Task: estimate the HSE result for tetragonal Ag2CdGeS4 (I-42m) (-2% strain applied along the [100] axis).
Answer: theoretical electronic band gap 1.65 eV
Experimentally, unstrained Ag2CdGeS4 (orthorhombic, Pna2_1, Pna21) has a band gap of 2.32 eV.

Q: What does HSE give for tetragonal BKS4Si (I-4)?
A: The theoretical electronic band gap is 4.57 eV.

Task: estimate the r²SCAN result for rhombohedral CaIO6RbSr (R3).
Answer: theoretical electronic band gap 3.37 eV

Q: What does HSE give for tetragonal Al2CuNiPt2Ti2 (P-4m2) (-1% strain applied along the [001] axis)?
A: The theoretical electronic band gap is 0.00 eV.

Task: estimate the HSE result for hexagonal magnesium nitride (P6_3/mmc) (biaxial ε∥ = -1.5%, (0001) plane).
Answer: theoretical electronic band gap 2.59 eV
As measured, unstrained Mg3N2 (Ia-3) has a band gap of 2.8 eV.

Q: What does HISS give for monoclinic CdCs2F6Rb (C2/m)?
A: The theoretical electronic band gap is 0.00 eV.

Task: estimate the MS1 result for tetragonal Rh4Ta3Ti (I4/mmm).
Answer: theoretical electronic band gap 0.00 eV

Task: estimate the OFR2 result for orthorhombic AgSbSn (Amm2).
Answer: theoretical electronic band gap 0.00 eV

Task: estimate the evGW0@r²SCAN result for Li5GaO4 (P2/m) (on the lattice of Li5InO4).
Answer: theoretical electronic band gap 5.78 eV

Task: estimate the r²SCAN+D3(BJ) result for monoclinic tantalum(V) oxide (C2/m).
Answer: theoretical electronic band gap 2.72 eV
As measured, Ta2O5 (phase not stated) has a band gap of 3.9 eV.

Q: What does HSE give for tetragonal AuCs5O2Te (P4/mmm)?
A: The theoretical electronic band gap is 2.20 eV.

Q: What does MS-B86bl give for CaZn3Te4 (P-4m2)?
A: The theoretical electronic band gap is 1.37 eV.

Q: What does TASK give for tetragonal AgBHg2Se4 (I-4)?
A: The theoretical electronic band gap is 0.43 eV.

Task: estimate the HSE result for tetragonal S2SeTeZn4 (P-4m2).
Answer: theoretical electronic band gap 1.99 eV

Q: What does LDA give for orthorhombic BaCdCu2O4 (Cmmm)?
A: The theoretical electronic band gap is 0.00 eV.

Task: estimate the HSE result for YRhSe (F-43m).
Answer: theoretical electronic band gap 0.00 eV

Task: estimate the BLYP result for hexagonal Hg3Pt2Sr (P6/mmm) (+3.38% [0001]/[11-20] shear strain).
Answer: theoretical electronic band gap 0.00 eV

Q: What does r²SCAN give for trigonal C2LaNY2 (P-3m1) ((0001) biaxial strain, ε∥ = +2%, ε⊥ = 0)?
A: The theoretical electronic band gap is 0.00 eV.

Q: What does B1WC give for trigonal Bi2Li2PbSr (P-3m1)?
A: The theoretical electronic band gap is 0.49 eV.

Q: What does r²SCAN+D3(BJ)-ATM give for trigonal BiCdI6Rb (P312) (4.5 GPa)?
A: The theoretical electronic band gap is 2.88 eV.

Task: estimate the rVV10 result for cubic InSc2Zn (Fm-3m) (in the Sc2ZnAl lattice).
Answer: theoretical electronic band gap 0.00 eV

Q: What does mBJ give for rhombohedral F6Li2MoNa (R-3) (+3% strain applied along the [0001] axis)?
A: The theoretical electronic band gap is 4.64 eV.

Q: What does HSE give for orthorhombic AgCuV3 (Cmcm)?
A: The theoretical electronic band gap is 0.00 eV.

Task: estimate the optPBE-vdW result for ZrNb2WS8 (P3m1).
Answer: theoretical electronic band gap 0.00 eV

Task: estimate the GGA-PBEsol result for trigonal Cd2MgS3 (P-3m1).
Answer: theoretical electronic band gap 0.84 eV

Q: What does rMGGAC give for Ga5P4As (Imm2)?
A: The theoretical electronic band gap is 2.12 eV.
In the lab, Ga5P4As (alloy, F-43m) shows a band gap of 2.2 eV (300 K).

Q: What does SCAN give for orthorhombic N2OTaY (Fmm2) (in the LaTaN2O lattice)?
A: The theoretical electronic band gap is 1.66 eV.
As measured, unstrained N2OTaY (alloy, Pnma) has a band gap of 2.1 eV (diffuse reflectance).

Task: estimate the DD-r²SCANH result for cubic AgF6Rb2Rh (Fm-3m) (in the Cs2AgRhF6 lattice).
Answer: theoretical electronic band gap 6.11 eV

Task: estimate the optB86b-vdW result for tetragonal CFeY2Zn (P4/mmm) (+3.6% strain applied along the [110] axis).
Answer: theoretical electronic band gap 0.00 eV

Task: estimate the r²SCAN+SOC result for YPdZn4 (R3m).
Answer: theoretical electronic band gap 0.00 eV

Q: What does HSE06+D3(BJ) give for rhombohedral Hf2Se6Ti (R-3) (biaxial ε∥ = -3%, (0001) plane)?
A: The theoretical electronic band gap is 0.00 eV.

Q: What does HSE give for cubic Ca2GaZn (Fm-3m)?
A: The theoretical electronic band gap is 0.00 eV.